Simulation summary

antiperovskite Ba3SnO (Pm-3m)
functional: DFT (PBEsol)
volume: 31 Å³ per atom
experiment: volume = 32.34 Å³/atom (diffraction)

Ta4Co7Ag (R-3m), -2% uniaxial strain along [1-100]
functional: MACE-MPA-0 (machine-learned potential)
volume: 13 Å³ per atom

Sr2Cu2MgO2Se2 (I4/mmm), at 8 GPa
functional: DFT (r2SCAN)
volume: 15 Å³ per atom

Ga₂Ag₂ScSr (P-3m1), +0.75% uniaxial strain parallel to [0001]
functional: optB86b-vdW
volume: 22 Å³ per atom

Cu6GeO8 (Fm-3m), at 6 GPa
functional: DFT (r2SCAN)
volume: 12 Å³ per atom

Fe3Co4Ni5 (Pmm2)
functional: PET-OMat-S (machine-learned potential)
volume: 11 Å³ per atom

BAlPSb (P-4m2)
functional: DFT (PBEsol)
volume: 19 Å³ per atom

MoAsP (Pca2₁), biaxial ε∥ = +1%, (001) plane
functional: DFT (r2SCAN)
volume: 16 Å³ per atom